gallium selenide (I4/mcm, tetragonal), +2.4% [110] uniaxial strain, lateral dimensions fixed by PBEsol -> calculated band gap 0.00 eV [experiment: unstrained GaSe (phase not stated): band gap 2.02 eV]
tungsten disulfide, nanosheet, in-plane strain: +1.5%, biaxial by rVV10 -> electron affinity 4.30 eV
Hf₃TiGe₄ (Cmmm, orthorhombic) by r2SCAN -> calculated band gap 0.00 eV
hafnium germanate (Pmmm, orthorhombic) by MACE-MPA-0 (machine-learned potential) -> lowest optical phonon at the zone centre (negative if imaginary) 61.20 cm⁻¹
MoVS2Se2 (P-6m2), +1.5% biaxial strain in the (0001) plane by PBE+rVV10L -> magnetic moment 0.12 μB/atom
HfSiO4 (Ima2), +0.5% uniaxial strain along [100] by HSE06@PBE -> calculated smallest direct gap 6.141 eV
CsTlF3 (Fm-3m), +2% biaxial strain in the (001) plane by HSE06@PBE -> calculated smallest direct gap 3.485 eV
Ge₂SiP₃, nanosheet, in-plane strain: +3%, biaxial by PBE -> electron affinity 4.27 eV
Mo₂RhPt (Pmm2, orthorhombic), under biaxial strain of -1.6% in the (100) plane by MACE-MPA-0 (machine-learned potential) -> volume 14.8 Å³/atom
Sr2SbPO6 (Fm-3m) by MACE-MPA-0 (machine-learned potential) -> formation energy -2.22 eV/atom
HfZrNi₆ (P-6m2, hexagonal), under biaxial strain of -1% in the (10-10) plane by PBEsol -> density of states within about 0.2 eV of the Fermi level 0.251 states/eV per atom, energy relative to the unstrained cell 2.904 meV/atom, mean in-plane stress, positive in tension -3.638 GPa
MoReS₄, nanosheet by PBE -> work function 4.49 eV
zinc germanium nitride (R3m, rhombohedral), +0.75% shear deformation between [11-20] and [1-100] by revPBE+D3(BJ) -> lowest optical phonon at the zone centre (negative if imaginary) 115.4 cm⁻¹
ZrTiSe₄, nanosheet by PET-OMat-S (machine-learned potential) (remark: without LO-TO splitting) -> highest zone-center phonon 275 cm-1
KCdLuH₆ (P3m1, trigonal) by PBE+D4 (remark: doubtful: it includes the strain energy of another functional's geometry) -> formation energy -0.08 eV/atom
Cd₂STe (P3m1, trigonal), (0001) in-plane biaxial strain of +3%, no out-of-plane cell relaxation by PET-OMat-S (machine-learned potential) -> lowest optical phonon at the zone centre (negative if imaginary) 36.14 cm⁻¹
aluminum selenide (R3, rhombohedral) by PBEsol -> volume 24.3 Å³/atom [experiment: Al2Se3 (Cc): volume 24.63 Å³/atom (diffraction)]
TaVC2 (P63mc) by PET-MAD-S 1.6 (machine-learned potential) -> formation energy -0.23 eV/atom
AlInGa₄As₆ (Cm, monoclinic) by PBEsol -> shortest distance from Al to its first shell of neighbours 2.449 Å, longest distance from Al to its first shell of neighbours 2.482 Å
PtPd₂NiSi₄ (Pm, monoclinic) by PET-OMat-S (machine-learned potential) -> volume 14.4 Å³/atom
CaMgHfGe2 (Cmmm) by PBE (remark: doubtful; without LO-TO splitting) -> highest zone-center phonon 539 cm-1
PbZn₂I₆ (R3m, rhombohedral) by LDA -> formation energy -0.95 eV/atom
PtIr₃Si₄ (P4mm, tetragonal) by LDA -> density of states within about 0.2 eV of the Fermi level 0.546 states/eV per atom
zirconium cobalt hydride (Cmcm, orthorhombic) by PBE -> longest distance from Zr to its first shell of neighbours 2.241 Å
arsenic monosulfide (Fm-3m, cubic) by LDA -> volume 18.0 Å³/atom [experiment: AsS (P21/c): volume 25.00 Å³/atom (293 K, diffraction)]
PdTe2 (P-3m1), -2% biaxial strain in the (0001) plane by PBEsol -> strain normal to the (0001) plane 2.434 %
tin ditelluride (Fd-3m, cubic), under biaxial strain of -3% in the (001) plane by LDA (remark: doubtful) -> energy relative to the unstrained cell 7.791 meV/atom
ilmenite-type calcium stannate, -0.5% [0001] uniaxial strain by HSE06@PBE -> calculated smallest direct gap 4.999 eV
Sc2PbZrO6 (P4/mmm) by PBE (remark: doubtful) -> hole mass (harmonic mean over directions) 1.113 m_e
Sc₅Al₃N₈ (P-6m2, hexagonal), P-6m2 ordering, 25% unlike pairs by PBEsol -> energy relative to the P-6m2 order with 75% unlike pairs -41.16 meV/atom
TiPtS4 (P2/m) by PBE+D3(BJ) -> formation energy -0.86 eV/atom
Au₃Sb₄Sn₂ (P-3m1, trigonal) by PBE (remark: doubtful: it includes the strain energy of another functional's geometry) -> formation energy 0.01 eV/atom